DFT results

Task: estimate the r2SCAN meta-GGA result for Sc10GeN9 (P4mm) (no spin).
Answer: V/N 12.7 Å³/atom

Q: What does HSE06 hybrid DFT give for Ag₂SeO₄ (Fddd)?
A: The V/N is 15.3 Å³/atom.
Experiment gives it a volume of 14.60 Å³/atom (diffraction).

Q: What does r2SCAN+rVV10 give for the (110) surface of Rh2Si3Te3 (Pc)?
A: The E_surf is 0.87 J m-2.

Task: estimate the r2SCAN+U result for the Rb₂CrO₄(010) surface (Pnma) (NSP calculation).
Answer: E_surf 0.30 J m-2

Q: What does r2SCAN meta-GGA give for AcPt₃ (Pm3̄m)?
A: The V/N is 19.9 Å³/atom.

Task: estimate the r2SCAN+rVV10 result for the Pb₃O₂(OH)₂(112̄0) surface (R3c).
Answer: electron affinity at the semilocal level 2.73 eV and E_vac − E_VBM (semilocal DFT) 5.05 eV

Task: estimate the DFT (PBEsol) result for the Mo₂ZnN(101̄0) surface (P6₃/mmc).
Answer: E_vac − EF 4.95 eV

Q: What does r2SCAN+rVV10 give for Ag₂Te₂S (C2/m)?
A: The net magnetic moment μ is 0.00 Bohr magnetons per atom.

Q: What does DFT (PBEsol) give for LaCdTiNbO₇ (Imma)?
A: The net magnetic moment μ is 0.00 Bohr magnetons per atom.

Task: estimate the evGW0 from r2SCAN result for Li₂HgSn₂F₁₂ (P312).
Answer: minimum vertical QP gap in eigenvalue-only self-consistent GW with fixed W (evGW0) 7.56 eV

Q: What does r2SCAN+rVV10 give for SrLuMgGa₂Se₆F (P312)?
A: The shear modulus is 25 GPa and the tensile modulus is 64 GPa.

Task: estimate the r2SCAN meta-GGA result for Lu₃HfN₄ (R3̄m).
Answer: formation energy -2.06 eV/atom

Task: estimate the r2SCAN meta-GGA result for the A15 V₃Pt(100) surface.
Answer: E_surf 2.75 J m-2

Task: estimate the r2SCAN meta-GGA result for Ca₂GdO₃ (P3̄m1).
Answer: formation energy -3.11 eV/atom

Q: What does r2SCAN+rVV10 give for NaTa(BO₃)₂ (R3̄)?
A: The V/N is 10.7 Å³/atom.

Task: estimate the r2SCAN meta-GGA result for BaThAs₂ (R3̄m).
Answer: net magnetic moment μ 0.00 Bohr magnetons per atom

Task: estimate the r2SCAN meta-GGA result for LiGdAg₂Ir₂(SO₄)₆ (Cc) (remark: the magnetic order is undecided).
Answer: net magnetic moment μ 0.19 Bohr magnetons per atom

Task: estimate the r2SCAN+rVV10 result for NbXeF₇ (P2₁/c).
Answer: V/N 17.1 Å³/atom

Q: What does r2SCAN meta-GGA give for ThCN (C2/m)?
A: The formation energy is -1.14 eV/atom.

Task: estimate the HSE06 hybrid DFT result for CuAl₃P₂Se₂ (Pmc2₁).
Answer: calculated Eg 2.09 eV

Q: What does r2SCAN meta-GGA give for YTiO2N (P212121)?
A: The shear modulus is 111 GPa and the tensile modulus is 280 GPa.

Task: estimate the HSE06 hybrid DFT result for LiY₂AgTe₄ (P2/m).
Answer: calculated Eg 1.23 eV

Task: estimate the r2SCAN+rVV10 result for LiMg₂CoAs₂ (P4̄m2) (remark: the magnetic order is undecided).
Answer: net magnetic moment μ 0.33 Bohr magnetons per atom

Task: estimate the HSE06 hybrid DFT result for Ge2SiO6 (P42/mnm).
Answer: calculated Eg 4.82 eV

Task: estimate the r2SCAN meta-GGA result for barringerite (Fe₂P).
Answer: max. atomic moment 2.46 μB, μ_0M_s 1.11 T, unsigned degree of spin polarisation at EF 62 % and magnetic energy difference ΔE = E_other − EFM (lowest-energy other order) 35 meV per magnetic atom
Experimentally, it has an ordered moment of 0.92 μB (single crystal, for Fe, 77 K, polarized neutron diffraction at liquid-nitrogen temperature) and a saturation moment per atom of 0.98 μB (single crystal, 4.2 K, magnetization along the principal axes).

Q: What does r2SCAN+rVV10 give for the (001) surface of NaNbSiSb (P4/nmm)?
A: The E_surf is 0.21 J m-2.

Task: estimate the HSEsol result for Li₂SrCaMgSiN₄ (P2₁/m).
Answer: calculated Eg 2.85 eV

Q: What does r2SCAN meta-GGA give for Na10YSb9Te20 (C2/c)?
A: The calculated fundamental gap including spin–orbit effects is 1.07 eV.

Task: estimate the r2SCAN+rVV10 result for VO2Cl (Ima2).
Answer: net magnetic moment μ 0.00 Bohr magnetons per atom

Task: estimate the HSE06 hybrid DFT result for Mg₂HfO₄ (P4₁22).
Answer: calculated minimum direct band gap 6.59 eV

Q: What does r2SCAN meta-GGA give for NiPtPb3 (Pnma) (remark: with spin-orbit coupling)?
A: The formation energy ΔEcp relative to the most competing phases is 89 meV per atom.

Task: estimate the r2SCAN meta-GGA result for the (001) surface of Pd3Pt5Au4 (Pmmm).
Answer: Ead of O using r²SCAN 2.41 eV, adsorption energy of OOH calculated with the r²SCAN functional 4.21 eV and difference in adsorption energy (O minus OOH) at the r2SCAN level -1.80 eV